DFT results

We ran r2SCAN0 on YCuF6 in R-3m and found that its calculated band gap is 4.4 eV.
When TiTe3 in P21/m is calculated with WC, the density of states within about 0.2 eV of the Fermi level is 0.407 states/eV per atom.
We ran SevenNet-l3i5 (machine-learned potential) on Zn2Ge2PAs3 in C2 and found that its lowest optical phonon at the zone centre (negative if imaginary) is 53.99 cm⁻¹.
We ran PBEsol+D3(BJ) on antifluorite magnesium methanide (uniaxially strained by +2% along [111]) and found that its calculated band gap is 0.6 eV.
We ran DFT-LDA on Cs2IrF6 (caesium hexafluoroiridate(IV)) in Fm-3m and found that its magnetic moment is 0.1 μB/atom.
We ran optPBE-vdW on MnBPb in P21/m and found that its magnetic moment is 1.0 μB/atom.
When C16H22Br6F2N2Sn in P-1 is calculated with rVV10, the volume is 12 Å³/atom. In the lab, it shows a volume of 12.91 Å³/atom (296 K, diffraction).
We ran HSE on LaPdSi2 in Cmcm (+1.5% biaxial strain in the (001) plane) and found that its volume is 20 Å³/atom.